Computed values

DFT (PBE) run on FeCoNi4B6 in Cm finished: net magnetic moment = 0.1 μB/atom
DFT (PBE) run on RhCu(11-20) in P-6m2, 6.7 Å thick (remark: doubtful) finished: net magnetic moment = 0.2 μB/atom
DFT (PBEsol) run on FePdNi(010) in Imm2, 8.8 Å thick finished: net magnetic moment = 1.3 μB/atom
vdW-DF run on CrFe2(10-10) in P-3m1, 13.7 Å thick finished: net magnetic moment = 1.2 μB/atom
DFT (PBEsol) run on Heusler Ni2MnSn in Fm-3m finished: net magnetic moment = 1.0 μB/atom; vs experiment: saturation moment per atom = 1.012 μB (saturation magnetisation)
DFT (PBEsol) run on VSn2S2Se4 in C2/m, freestanding sheet, 1L finished: net magnetic moment = 0.1 μB/atom
DFT (PBEsol) run on IrCo3Ru2(10-10) in P-3m1, 4.5 Å thick finished: net magnetic moment = 0.8 μB/atom
DFT (LDA) run on IrNi2Cu in Pmmm, (110) surface, 4.2 Å film finished: net magnetic moment = 0.3 μB/atom